{"formula": "Pb2MoO5", "sg": "C2/m", "xc": "DFT (r2SCAN)", "density [g/cm³]": 7.010, "mean distance to the nearest neighbour [Å]": 1.975, "lattice constant a [Å]": 14.25, "lattice constant b [Å]": 5.820, "lattice constant c [Å]": 7.358, "β of the conventional cell [°]": 113.5, "experimental value": "density 7.1 g/cm³ (single crystal), a = 14.222, b = 5.785, c = 7.326 Å (single crystal, single-crystal X-ray diffraction, on the paper's own axes)"}
{"formula": "NiPt", "sg": "P3m1", "case": "(11-20) plane strained biaxially by +1.6%, remaining dimensions unchanged", "xc": "DFT (PBE)", "mean distance to the nearest neighbour [Å]": 2.601, "shortest distance from Ni to its first shell of neighbours [Å]": 2.487, "longest distance from Ni to its first shell of neighbours [Å]": 2.739}
{"formula": "Ta2F", "sg": "Fmmm", "xc": "RPBE", "density of states within about 0.2 eV of the Fermi level [states/eV per atom]": 0.591, "mean Fermi velocity [10⁵ m/s]": 5.080}
{"formula": "Mg2HgTe3", "sg": "I-4m2", "xc": "revPBE", "calculated smallest direct gap [eV]": 1.161}